Calculated properties

huntite-type LaFe3B4O12, (0001)-plane biaxial strain: +1.5%, cell clamped out of plane / HSE06 (remark: not the ground state) / highest spin magnetic moment among all atomic sites: 4.288 μ_B
MnP-type FeP / PBE / highest spin magnetic moment among all atomic sites: 0.629 μ_B; vs experiment: ordered moment 0.41 μB (MnP type, for Fe, double helix)
Gd2TiO2S3 (Pbam, no. 55) / PBE+U / highest spin magnetic moment among all atomic sites: 6.850 μ_B
Gd11Pd4Zn9 (Cmmm, no. 65) / PBE+U / highest spin magnetic moment among all atomic sites: 7.070 μ_B
Sr2NiMoO6 (Fm-3m), +2% biaxial strain in the (001) plane, other dimensions held / PBEsol / highest spin magnetic moment among all atomic sites: 1.563 μ_B / strain energy per atom: 9.533 meV/atom / average in-plane normal stress (+ tensile, − compressive): 6.426 GPa; vs experiment: unstrained Sr2NiMoO6 (I4/m): ordered moment 1.92 μB (for Ni, 2 K, neutron powder diffraction)
R-phase BiFeO3 / PBE / highest spin magnetic moment among all atomic sites: 3.703 μ_B; vs experiment: ordered moment 3.8 μB (for Fe, approximate)
CsCl-type MnPt / WC (remark: not the ground state) / highest spin magnetic moment among all atomic sites: 3.816 μ_B; vs experiment: MnPt (ordered): ordered moment 4.3 μB (for Mn, neutron diffraction)
inverse spinel Co2SnO4 (Imma, no. 74) / PBE+U / highest spin magnetic moment among all atomic sites: 2.690 μ_B; vs experiment: Co2SnO4 (alloy, Fd-3m): ordered moment 2.57 μB (for Co, 1.6 K, neutron powder diffraction)
Rb2Fe3O4 (C2/c, no. 15) / PBE+U / highest spin magnetic moment among all atomic sites: 3.690 μ_B
MnZnS2 (Cm, no. 8), (001) in-plane biaxial strain of +1% / r2SCAN+rVV10 / highest spin magnetic moment among all atomic sites: 4.105 μ_B
Ba3FeHg10 (Pmm2) / PBE / highest spin magnetic moment among all atomic sites: 2.530 μ_B
Cs2FeGaS4 (C2, no. 5), (001) in-plane biaxial strain of +3% / r2SCAN / highest spin magnetic moment among all atomic sites: 3.631 μ_B
Sr2NiCoO6 (P4/mmm, no. 123) / PBEsol (remark: doubtful) / highest spin magnetic moment among all atomic sites: 1.846 μ_B
K2ReCl3Br3 (R3m, no. 160), shear strain of +1.5% between the [0001] and [1-100] directions / HSE06@PBE / highest spin magnetic moment among all atomic sites: 2.204 μ_B
kutnohorite CaMnC2O6 / AM05 / highest spin magnetic moment among all atomic sites: 4.141 μ_B
Co2Ag2As (Cccm) / PBE / highest spin magnetic moment among all atomic sites: 1.270 μ_B
VTaO4 (R-3m, no. 166) / PBEsol+U / highest spin magnetic moment among all atomic sites: 1.926 μ_B
MnAl2O4 spinel, (001) in-plane biaxial strain of -2.4% / PBEsol / highest spin magnetic moment among all atomic sites: 3.791 μ_B / strain energy per atom: 9.311 meV/atom / average in-plane normal stress (+ tensile, − compressive): -6.384 GPa; vs experiment: unstrained MnAl2O4 (cubic, Fd-3m): ordered moment 3.91 μB (for Mn, 4.2 K)
NiFe2IrO6 (P-1, no. 2) / PBE+U / highest spin magnetic moment among all atomic sites: 4.220 μ_B
Ni (I4/mmm, no. 139) / PW91 / highest spin magnetic moment among all atomic sites: 0.135 μ_B; vs experiment: Ni (fcc, Fm-3m): ordered moment 0.6 μB (for Ni, 0 K, neutron diffraction)
Fe3Al7Ge3 (P6_3/mmc, no. 194) / PBE / highest spin magnetic moment among all atomic sites: 0.000 μ_B
rutile FeF2 / r2SCAN / highest spin magnetic moment among all atomic sites: 3.683 μ_B; vs experiment: ordered moment 4 μB (for Fe, 23 K)
CsScCoF6 (Imma, no. 74) / PBE+U / highest spin magnetic moment among all atomic sites: 2.790 μ_B
La2FeAlO6 (C2/m, no. 12) / PBE / highest spin magnetic moment among all atomic sites: 3.953 μ_B
ScMnWO6 (C2/c, no. 15) / r2SCAN / highest spin magnetic moment among all atomic sites: 3.710 μ_B
Na2CoGeO4 (Pmn21), +2% biaxial strain in the (100) plane, other dimensions held / PBEsol / highest spin magnetic moment among all atomic sites: 2.498 μ_B / average in-plane normal stress (+ tensile, − compressive): 3.231 GPa; vs experiment: unstrained Na2CoGeO4 (phase not stated): ordered moment 3 μB (for Co, 1.2 K)
CuCrO2 (C2/m) / LDA+U / highest spin magnetic moment among all atomic sites: 2.842 μ_B; vs experiment: CuCrO2 (R-3m): ordered moment 2.8 μB (single crystal, for Cr, 5 K, neutron diffraction)
EuAg6In6 (Immm, no. 71) / PBE+U / highest spin magnetic moment among all atomic sites: 6.750 μ_B
Ni2TlF6 (P4_2/mnm, no. 136) / r2SCAN / highest spin magnetic moment among all atomic sites: 1.740 μ_B
CdCoO2 (P-4m2, no. 115) / HSE06 (remark: not the ground state) / highest spin magnetic moment among all atomic sites: 2.667 μ_B
FeZnSSe (Cm) / PBE / highest spin magnetic moment among all atomic sites: 3.103 μ_B
MnCrFeO4 (Imma, no. 74) / PBE+U / highest spin magnetic moment among all atomic sites: 4.520 μ_B